Simulation summary

When InLiSe₂ (R3m) is calculated with HSE06@PBE, the calculated Eg is 0.96 eV. In experiments on InLiSe2 (Pna21), the band gap is 2.83 eV (300 K, UV-vis-NIR transmission).